DFT results

crystal, symmetry, case, functional, remark, result, expt.
K3Mn2Cl7, I4/mmm, "neutral K vacancy (12-fold site), 24-atom cell", GGA-PBE, -, average nearest-neighbor outward relaxation at the defect site 0.015 Å; greatest distance moved by any host atom 0.124 Å, -
rhombohedral GaAl₃PAs₃(112̄0) surface, R3m, 6.0 Å film, GGA-PBE, -, EA 4.99 eV, -
rhombohedral Cd₂PI(112̄0) surface, R3m, 6.5 Å film, GGA-PBE, -, valence band maximum below the vacuum level 5.39 eV, -
orthorhombic WMoGeSi₃, Amm2, -, r²SCAN, -, N(E) within ~0.4 eV of EF 0.114 states/eV per atom, -
delafossite CuAlO2, R-3m, "Cd substituting for Al, 1 in 7", GGA-PBE, -, total magnetization of the cell 1 μ_B; maximum local spin moment 0.121 μ_B, -
monoclinic Fe₃Co₃Pd₂PtNi₃, Pm, -, r²SCAN, -, net magnetic moment μ 1.45 μB/atom, -
C14 HfCr₂, -, "V_Hf⁰ defect, 36-atom cell, Hf-rich", MACE-MPA-0 (machine-learned potential), -, defect formation enthalpy ΔHf 3.85 eV, -
orthorhombic MnCoPd₂(110) surface, Pmmm, 8.9 Å film, PET-OMat-S (machine-learned potential), -, surface energy per unit area 1.43 J/m^2, -
MgAg2Al, Fm-3m, "(110) surface, 6.9 Å film", PBE+D3, -, N(E) within ~0.2 eV of EF 0.341 states/eV per atom, -
1T-SnSSe, -, "atomically thin sheet, 4 layers", DFT-LDA, -, cleaving energy 0.20 J/m^2, -
monoclinic TiWAl₆, C2/m, "Ge_Al defect (next to 8 Al, 1 Ti and 3 W), 1 in 18", BLYP, doubtful: it includes the strain energy of another functional's geometry, energy of substitution 1.21 eV, -
tetragonal Al₃PAs₂(100) surface, I4̄m2, 8.0 Å film, r²SCAN, -, valence band maximum below the vacuum level 5.73 eV, -
rock-salt lutetium monosulfide, Fm3̄m, -, r²SCAN, -, bulk elastic modulus 111 GPa, -
rhombohedral Li₅TlIn(112̄0) surface, R3m, 11.4 Å film, DFT-LDA, -, work function 3.74 eV, -
orthorhombic HfSnO₄(010) surface, Cmmm, 13.6 Å film, GGA-PBE, doubtful: it includes the strain energy of another functional's geometry, surface energy per unit area 1.10 J/m^2, -
In2S3, R-3c, "(0001) surface, 5.9 Å film", HSE06@PBE, -, theoretical E_gap 2.28 eV, "bulk In2S3 (β, I41/amd): band gap = 2.0 eV"
monoclinic GaAl₅, C2/m, -, GGA-PBEsol, -, N(E) within ~0.2 eV of EF 0.404 states/eV per atom, -
Hg2STe, P3m1, -, GGA-PBEsol, -, volume 29.9 Å3/atom, -
orthorhombic HAlO₂, Cmc2₁, -, PBE+D3(BJ), -, E_f -2.34 eV/atom, formation enthalpy = -996.1 kJ/mol (calorimetry)
orthorhombic PdNiSi₂(010) surface, Pmn2₁, 16.1 Å film, GGA-PBEsol, -, mean distance to the closest neighbouring atom 2.332 Å; slab thickness d between the centres of the outermost atoms 14.95 Å; minimum interatomic distance 2.256 Å, -
Si3Ge2Sn, P3m1, "(11-20) surface, 6.1 Å film, hydrogen-capped", DFT-LDA, -, theoretical E_gap 1.48 eV, -
tetragonal TaVWSi₆(110) surface, I4mm, 4.5 Å film, BLYP, -, N(E) within ~0.2 eV of EF 0.650 states/eV per atom, -
tetragonal Hf₂ZrCN₂, I4/mmm, "V_N⁰ defect, 30-atom cell", GGA-PBE, -, N(E) within ~0.4 eV of EF 0.246 states/eV per atom, -
trigonal ZrCrCN(112̄0) surface, P3m1, 9.1 Å film, DFT-LDA, doubtful, work function 3.27 eV, -